Formula; Symmetry; System; Theory; Remark; Result; experimental value
Fr₂GeO₃; #12; -; r2SCAN; -; "theoretical density 6.62 g cm⁻³; formation energy with respect to competing phases -62 meV/atom"; -
Y3GeSe2; Immm; -; r2SCAN; -; electrical resistivity due to phonon scattering at room temperature along the least resistive direction 17.91 uOhm cm; -
Ta₃W₂Al; #123; (110) facet; r2SCAN; -; electron work function 4.91 eV; -
Y₂Be₃B₆O₁₅; #9; -; r²SCAN+rVV10; -; B_0 159 GPa; -
YbMgB₂₄C₄; #44; -; r2SCAN; -; net magnetic moment μ 0.00 μB/atom; -
Na₂CoF₄; #55; (111) facet; r2SCAN; -; ionization potential 4.42 eV; -
rhombohedral barium metatitanate; -; -; r2SCAN; -; "shear modulus μ 52 GPa; Young's modulus (Y) 137 GPa"; BaTiO3 (P4mm): shear modulus = 38 GPa (ceramic, 298 K, about 99% dense, ultrasonic), Young's modulus = 113 GPa (piezoelectric ceramic)
TiTaC₂; #194; -; r2SCAN; -; "shear modulus μ 151 GPa; Young's modulus (Y) 386 GPa"; -
CaHf₆TiCo₆PtSb₇As; #160; -; HSE06; -; computed E_gap 0.46 eV; -
vanadium difluoride; #31; -; r²SCAN+U; -; "theoretical density 3.87 g cm⁻³; formation energy with respect to competing phases 27 meV/atom"; VF2 (tetragonal, P42/mnm): density = 3960 kg/m³
hexagonal InGaO3; P63/mmc; temperature: 300; Boltzmann equation in the hybrid HSE06; -; "directionally averaged HSE06 κ_L at room temperature 21.4 W/m-K; lattice thermal conductivity along the least conductive direction at room temperature (BTE, HSE06) 19.76 W/m-K; ratio of largest to smallest principal lattice thermal conductivity at room temperature from the phonon Boltzmann equation at the HSE06 level 1.13; mean relative phonon linewidth at room temperature (BTE, HSE06) 1.65 %; κ_C/(κ_P + κ_C) at room temperature (phonon BTE, HSE06) 1.38 %"; -
Bi₂OF₄; #2; -; the Bethe-Salpeter equation for an X-ray absorption spectrum (on r²SCAN's bands); -; X-ray absorption cross section at the first maximum of the oxygen K edge from the Bethe–Salpeter equation 3.37 Mb; -
Co3ScO6; C2/m; -; r2SCAN; -; "theoretical density 5.33 g cm⁻³; formation energy with respect to competing phases 37 meV/atom; cohesive energy E_c 5.45 eV atom⁻¹"; -
Bi2GeTeO8; P-1; -; r²SCAN+rVV10; -; B_0 127 GPa; -
Zr₂TiB₆; #191; -; r2SCAN; -; "theoretical density 5.62 g cm⁻³; formation energy with respect to competing phases 17 meV/atom; cohesive energy E_c 6.98 eV atom⁻¹; density of states at the Fermi level 0.11 per eV per atom"; -
ZrNiGe; Pnma; -; HSE06; -; computed E_gap 0.00 eV; -
BaCdTe₂; #156; -; r²SCAN+rVV10; -; "shear modulus μ 8 GPa; Young's modulus (Y) 21 GPa"; -
KZnAs; #194; (0001) facet; r2SCAN; -; surface energy σ 0.47 J/m^2; -
CoNi₅Si₂; #123; -; r2SCAN; -; volume per atom 10.4 Å³/atom; -
CuAlTeSe; #24; carriers: electrons; PBEsol, with the gap widened to HSE06's; -; "electronic part of the relative permittivity after widening the bandgap to that of HSE06 7.5; total (electronic + ionic) dielectric constant with the gap shifted to that of HSE06 9.3"; -
ordered In₀.₂₅Al₀.₇₅N; #215; temperature: 300; Boltzmann equation in the hybrid HSE06; -; "directionally averaged HSE06 κ_L at room temperature 103.0 W/m-K; lattice thermal conductivity along the least conductive direction at room temperature (BTE, HSE06) 103.14 W/m-K; ratio of largest to smallest principal lattice thermal conductivity at room temperature from the phonon Boltzmann equation at the HSE06 level 1.00; mean relative phonon linewidth at room temperature (BTE, HSE06) 0.20 %; κ_C/(κ_P + κ_C) at room temperature (phonon BTE, HSE06) 1.00 %"; -
Si₅C₂N₄; #185; (101̄1) facet; r2SCAN; may be polar; surface energy σ 3.17 J/m^2; -
Ba₃NiC₆; #176; temperature: 300; Boltzmann equation in PET-MAD, on a structure that the potential relaxed and DFT didn't; -; "orientationally averaged κ_ph at room temperature from the BTE with MLIP force constants 2.02 W/m-K; κ_L along the highest-κ_L direction (BTE, MLIP, 300 K) 3.01 W/m-K; κ_L along the lowest-κ direction at room temperature (MLIP, BTE) 1.53 W/m-K; κ_L,max/κ_L,min at room temperature (MLIP, BTE) 1.96; average lattice thermal conductivity without isotope scattering at room temperature from the Boltzmann transport equation with a machine-learned interatomic potential 2.03 W/m-K; mode-averaged relative phonon linewidth ⟨Γ/ω⟩ (MLFF + BTE, 300 K) 7.06 %"; -
Te₈S; #5; -; r²SCAN+rVV10; -; volume per atom 33.1 Å³/atom; -
K₃As₄OBr₂Cl₄F₇; #1; -; HSE06; -; volume per atom 26.1 Å³/atom; -
ilmenite zinc tin trioxide; -; -; HSE06; -; computed smallest direct gap 3.48 eV; optical gap = 3.7 eV (at an unstated temperature, by optical absorption)
Ac₂MgO₄; #139; -; r2SCAN; -; "theoretical density 8.76 g cm⁻³; formation energy with respect to competing phases 7 meV/atom; cohesive energy E_c 6.29 eV atom⁻¹"; -
Sb₂TeSe₂; #166; -; AMSET (on r²SCAN's bands); -; "μ_e in the photodiode 295.9 cm²/Vs; hole drift mobility in the photodiode 128.6 cm²/Vs"; -
LaPd₂Hg₃; #191; -; r2SCAN; -; volume per atom 22.0 Å³/atom; -
ordered Sn₀.₂₅Ge₀.₂₅Si₀.₅; #24; (010) facet; r2SCAN; -; surface energy σ 1.06 J/m^2; -
Er2HfS5; C2/m; (100) surface; r2SCAN; 4f levels left out; ionization potential 6.36 eV; -
Y₄RhH₁₂; #229; -; r2SCAN; -; volume per atom 9.8 Å³/atom; -